Calculated properties

Within PBE, Tl3Cl2Br (P-6m2, No. 187) is found to have a computed smallest valence-to-conduction band gap at the same k-point of 2.207 eV.

Ga2AlAs3 (P3m1, No. 156) was studied in LDA, where its lowest zone-center optical phonon frequency (negative if imaginary) equals 55.46 cm-1.

Within PBEsol, Ba2ZnO3 (C2/c, No. 15) is found to have a cell volume per atom of 17 Å³/atom. As measured, Ba2ZnO3 (C2/c) has a volume of 17.36 Å³/atom (diffraction).

Ga6InAlN8 (P-42m, No. 111) was studied in PBE+D4, where its computed Eg equals 1.5 eV.

Within r2SCAN+rVV10, Ca3ZrSn2O9 (Cmmm, No. 65) (remark: doubtful) is found to have a directionally averaged hole effective mass (harmonic mean) of 1.199 mₑ.

LiAgP2S6 (C2, No. 5) was studied in PBEsol, where its a-axis lattice constant equals 11.08 Å, its unit-cell edge length b equals 6.827 Å, its lattice parameter c equals 6.606 Å, its D_calc equals 3.033 g/cm3, its mean nearest-neighbour distance equals 2.146 Å and its angle between the a and c axes of the conventional cell equals 126.0 °.

Within PBE+D3(BJ), InGa3S4 (P3m1, No. 156) is found to have an E_f of -0.7 eV/atom.

Ta3NbC4 (Cmmm, No. 65) (-1.5% uniaxial strain along [001]) was studied in PET-OMat-S (machine-learned potential), where its strain energy equals 3.101 meV atom⁻¹ and its longitudinal stress in uniaxial tension (+) or compression (−) equals -6.084 GPa.

BaCaTiO4 (I4mm, No. 107) (on the lattice of BaSrTiO4) was studied in PBE+U, where its computed smallest valence-to-conduction band gap at the same k-point equals 2.582 eV.

Within optB88-vdW, YSc3Sb4 (R-3m, No. 166) is found to have an electronic DOS in a window of about ±0.2 eV centered on the Fermi energy of 0.164 states/eV per atom.

Within PBEsol, SiGe5N8 (Pm, No. 6) is found to have a cell volume per atom of 12 Å³/atom.

An ultrathin sheet of LaYTe6 (+0.75% biaxial strain in its plane) was studied in PBEsol, where its E_vac − EF equals 5.0 eV.